Computed values

FeNiSi2O6 (R-3, No. 148) / MACE-MPA-0 (machine-learned potential) / single-crystal elastic constant C44 22.13 GPa
NbCrAlC (P-6m2, No. 187) / optB88-vdW / mean atomic volume 13 Å^3/atom
NbWO4 (I-4m2), +1.6% biaxial strain in the (001) plane / r2SCAN / lattice parameter along the a axis 4.050 Å / c 8.485 Å / density 8.131 g/cc / avg. NN distance rNN 2.025 Å / d_min(Nb–first shell) 2.025 Å / d_max from Nb to its first coordination shell 2.137 Å
AgGaSeTe (Cc, No. 9), -2.4% equibiaxial strain in (001) / GLLB-SC / CBM effective mass 0.07 mₑ
TeSe5 (C2, No. 5), at 1.5 gigapascals / PBE / lattice parameter along the a axis 7.289 Å / b lattice parameter 4.161 Å / c 10.53 Å / density 5.436 g/cc / avg. NN distance rNN 2.476 Å / d_min(Se–first shell) 2.424 Å
ordered Sc0.4In0.4Al0.2N (R3m, No. 160), +2.4% biaxial strain parallel to (0001), zero out-of-plane strain / PBE / strain energy 18.58 meV per atom / average in-plane stress (σxx + σyy)/2 (tensile > 0) 10.12 GPa
Li2TiMoO6 (P4/mmm, No. 123), at 20 gigapascals / r2SCAN (remark: doubtful) / electronic DOS in a window of about ±0.2 eV centered on the Fermi energy 0.042 states/eV per atom
rock-salt SrO, [001] axis strained uniaxially by +1% / PBEsol / strain energy 0.763 meV per atom / uniaxial normal stress (compression negative) 1.556 GPa
NiCuAl2 (R3m, No. 160) / PBE / formation energy per atom -0.1 eV per atom
Pb3Si3C4Ge2 (P3m1), -3% uniaxial strain along [1-100] / rev-vdW-DF2 / density 7.116 g/cc / avg. NN distance rNN 2.145 Å / d_min(Si–first shell) 1.874 Å / d_max from Si to its first coordination shell 2.452 Å / average lateral strain 0.713 %
Mn3Zn2Tl (P4/mmm, No. 123) / PET-OMat-S (machine-learned potential) / single-crystal elastic constant C44 49.54 GPa
Al3P2As (P3m1, No. 156) / r2SCAN / direction-averaged hole mass mh (harmonic mean) 0.335 mₑ
LaHfN2 (P4/mmm, No. 123) / SCAN / electronic DOS in a window of about ±0.2 eV centered on the Fermi energy 0.238 states/eV per atom / ⟨vF⟩ 8.213 10⁵ m/s
Sr2CuO4 (I4/mmm, No. 139), [001] axis strained uniaxially by -3% / LDA / average lateral strain 0.824 %
ordered HgS0.5Se0.25Te0.25 (P3m1, No. 156), -1% equibiaxial strain in (11-20) / PBE / mean atomic volume 30 Å^3/atom
GaAl2BP4 (P3m1) / PET-MAD-S 1.6 (machine-learned potential) / formation energy per atom -0.4 eV per atom
Zn3InGaO6 (R3m, No. 160), at 12 gigapascals / WC / CBM effective mass 0.20 mₑ; vs experiment: Zn3InGaO6 (R-3m) at ambient pressure: electron mass = 0.2 m_e (Seebeck coefficient against carrier density)
TiMoTe4, atomically thin sheet, uniaxial ε = -2% along the shortest lattice translation / rev-vdW-DF2 / electronic DOS in a window of about ±0.2 eV centered on the Fermi energy 0.623 states/eV per atom
Sb2Te3, atomically thin sheet / PBEsol / electron affinity (EA) 4.3 eV
ordered In0.4Ga0.2Al0.4Sb (Cm, No. 8) / PBEsol / average nearest-neighbor distance at the 4-coordinate Sb site 2.727 Å
RuCo5 (Amm2, No. 38), -3% equibiaxial strain in (100) / PBEsol / d_max from Co to its first coordination shell 2.486 Å / lattice strain perpendicular to the (100) planes 1.763 %
Zn3SSeTe (P3m1, No. 156) / SevenNet-l3i5 (machine-learned potential) / formation energy per atom -0.6 eV per atom
ordered Hf0.5Ti0.5N (P4/mmm, No. 123) / PBEsol / formation energy per atom -1.9 eV per atom
In6P5As (C222), -2.4% biaxial strain in the (001) plane / PBEsol / calculated VBM–CBM gap 0.4 eV
Zn2HgS2Se (P3m1) / Stillinger-Weber (force field) / lowest zone-center optical phonon frequency (negative if imaginary) 58.98 cm^-1
ordered Sn0.5Ge0.5Bi2Te4, atomically thin sheet, uniaxial ε = +1% along the shortest lattice translation / HSE06 / calculated VBM–CBM gap 1.0 eV
RuSi (F-43m, No. 216) / PBE / total energy with respect to the P213 structure 922.6 meV per atom
TiO2 (P3_221, No. 154) / HSE03 / calculated VBM–CBM gap 4.7 eV; vs experiment: TiO2 (anatase, I41/amd): band gap = 3.2 eV
B3 ZnO, +1.8% shear deformation between [001] and [110] / LDA / CBM effective mass 0.12 mₑ; vs experiment: unstrained ZnO (phase not stated): electron mass = 0.27 m_e (4 K)
CsYMg8 (C2/m, No. 12) / r2SCAN / calculated VBM–CBM gap 0.0 eV
Ni9Al2Ge (P4/mmm), +2.25% biaxial strain in the (100) plane, other dimensions held / r2SCAN / calculated VBM–CBM gap 0.0 eV
LaBiO3 (R3c), +2% uniaxial strain along [0001] / LDA / mean atomic volume 17 Å^3/atom